| crystal | symmetry | case | functional | remark | result | experimental value |
|---|---|---|---|---|---|---|
| In3SbAs2 | Cmc2_1 | - | QSGW | - | Eg^dir (QSGW) 0.48 eV | - |
| In36GaBi35O(001) surface | Cm | - | DFT (r2SCAN) | - | r2SCAN E_ads(H2O, molecular) -0.49 eV | - |
| β-GaSe | P6_3/mmc | - | r2SCAN+rVV10 | - | density 5.03 g/cm³; E_compound − E_competing phases -90 meV atom⁻¹; cohesive energy Ec 3.53 eV atom⁻¹ | density 5.03 g/cm³ (hexagonal) |
| Y2Si2O7 | Pcca | - | DFT (PBEsol) | - | shear elastic modulus 51 GPa; modulus of elasticity 134 GPa | Y2Si2O7 (C2/m): shear modulus 65 GPa, Young's modulus 170 GPa |
| O3-NaCoO2 | R-3m | - | hybrid DFT (HSE06) | - | calculated electronic band gap 4.12 eV | - |
| Ba7H12F2 | P-6 | - | hybrid DFT (HSE06) | - | calculated electronic band gap 4.41 eV | - |
| SiTeS(100) surface | P2_1/c | - | r2SCAN+rVV10 | - | valence band maximum below the vacuum level 5.83 eV | - |
| Ba2Mo2O4(OH)F7 | P1 | gap: G0W0 | G₀W₀@r2SCAN | - | calculated G0W0 direct quasiparticle gap 6.43 eV | - |
| Ni11Ge3Se2 | I4/mmm | - | r2SCAN+rVV10 | - | volume per atom 12.7 Å³ per atom | - |
| YZrOs4(11-20) surface | P6_3mc | - | DFT (r2SCAN) | - | WF 4.15 eV | - |
| Ag7Au2 | P-31m | - | DFT (r2SCAN) | - | total magnetic moment per atom 0.00 Bohr magnetons per atom | - |
| ordered Mg0.9375Cd0.0625O | P4/mmm | - | the study of doping limits (r2SCAN, against HSE06's band edges) | - | p-type Fermi-level pinning energy above the valence-band maximum -0.99 eV | - |
| HoErReB6 | Pbam | - | r2SCAN+rVV10 | - | incompressibility 224 GPa | - |
| HfN2(0001) surface | R-3m | - | DFT (r2SCAN) | - | WF 6.65 eV | - |
| Ca3MgO | Pm-3m | - | DFT (r2SCAN) | - | shear elastic modulus 26 GPa; modulus of elasticity 66 GPa | - |
| K2Pb2Te3 | I2_13 | - | r2SCAN+rVV10 | - | shear elastic modulus 12 GPa; modulus of elasticity 30 GPa | - |
| LiIrO3 | C2/m | - | DFT (r2SCAN) | - | volume per atom 11.2 Å³ per atom | - |
| GaVO4 | P3121 | - | DFT (r2SCAN) | - | formation enthalpy -2.31 eV atom⁻¹ | - |
| (NH4)6K3Mg7Ru2F27 | P-3 | (10-10) surface | DFT (r2SCAN) | - | E_surf 0.71 J m⁻² | - |
| Sc2Fe3Co | R-3m | - | DFT (r2SCAN) | - | frequency shift per unit pressure of the highest Gamma-point phonon 5.22 cm⁻¹ per GPa; mode Grüneisen parameter of the highest-frequency zone-center phonon 2.06; pressure slope dν/dP of the highest-wavenumber Raman band 2.36 cm⁻¹ per GPa; min. mode Gruneisen parameter at Γ (wavenumbers over 50 cm⁻¹) 0.49; bulk modulus from hydrostatic compression 128 GPa; maximum zone-center phonon frequency without the nonanalytic correction 324 cm^-1 | - |
| GeSi2N4 | Pm | - | DFT (r2SCAN) | - | density 3.97 g/cm³; cohesive energy Ec 5.49 eV atom⁻¹ | - |
| LiNd3SiS7 | P6_3 | - | DFT (r2SCAN) | - | volume per atom 21.5 Å³ per atom | - |
| Ta7InTe2 | P4/mmm | - | r2SCAN+rVV10 | - | volume per atom 21.9 Å³ per atom | - |
| CoGa3 | P4_2/mnm | - | r2SCAN+rVV10 | - | incompressibility 118 GPa | - |
| (AsH3)(H2S)3(As4S4)4 | P1 | - | r2SCAN+rVV10 | - | density 3.14 g/cm³; E_compound − E_competing phases 22 meV atom⁻¹; cohesive energy Ec 3.06 eV atom⁻¹ | - |
| CsNaBa2Hg2Te2Se2F2 | C2/m | - | DFT (r2SCAN) | - | calculated electronic band gap 1.54 eV | - |
| PoO2 | Fm-3m | - | r2SCAN+rVV10 | - | calculated electronic band gap 1.92 eV | - |
| CaYGa2As3 | P3m1 | (11-20) surface | DFT (r2SCAN) | on (11−20), with the saddle 0.45 eV below the gas | kinetic barrier to dissociative adsorption of NH3 gas with the r2SCAN meta-GGA 0.00 eV | - |
| BaPr2Lu2O7 | Cmc21 | - | r2SCAN+rVV10 | - | density 7.81 g/cm³; E_compound − E_competing phases 4 meV atom⁻¹ | - |
| Ag2O3 | Fdd2 | - | DFT (r2SCAN) | - | total magnetic moment per atom 0.00 Bohr magnetons per atom | - |
| Y6MoO12 | R-3 | - | DFT (r2SCAN) | - | volume per atom 13.5 Å³ per atom | - |
| BiFeO4 | P2/c | - | r2SCAN+U | - | shear elastic modulus 73 GPa; modulus of elasticity 191 GPa | - |